Co5 Mo1 Nb6 [Immm, no. 71]
functional: SevenNet-0 (machine-learned potential)
volume: 15.0 Å³/atom

Al2 Ga3 N4 P1 [R3m, no. 160], at a pressure of 3 GPa
functional: DFT-PBEsol
volume: 12.2 Å³/atom

IrPt [I41/amd]
functional: HISS
volume: 14.4 Å³/atom

Ta4Mo3Ir [Pmmm], +1.6% biaxial strain in the (001) plane
functional: DFT-HSE06
volume: 16.6 Å³/atom

As3 Ga2 In4 Sb3 [P3m1, no. 156]
functional: PET-OMAD-S+D3(BJ) (machine-learned potential)
volume: 28.5 Å³/atom

C16H22O8 [P-1, no. 2]
functional: rVV10
volume: 9.0 Å³/atom
lab value: volume 9.77 Å³/atom (293 K, diffraction)

Ag3CuBr8 [R-3m], at 4 GPa
functional: DFT-PBEsol
volume: 22.7 Å³/atom

Hg2 S6 Sn1 Zn3 [P1, no. 1]
functional: PBEsol0
volume: 22.8 Å³/atom

Sn2BiSbS5 [Cmc21]
functional: PET-OMat-S (machine-learned potential)
volume: 27.4 Å³/atom

Mg4Sn3 [Immm], at 1 GPa
functional: PET-OMat-S (machine-learned potential)
volume: 23.3 Å³/atom

Co2 Si2 Zr1 [I4/mmm, no. 139]
functional: PET-OMat-S (machine-learned potential)
volume: 13.6 Å³/atom

Au3 Sn1 Sr1 [P4/nmm, no. 129]
functional: SevenNet-0 (machine-learned potential)
volume: 24.9 Å³/atom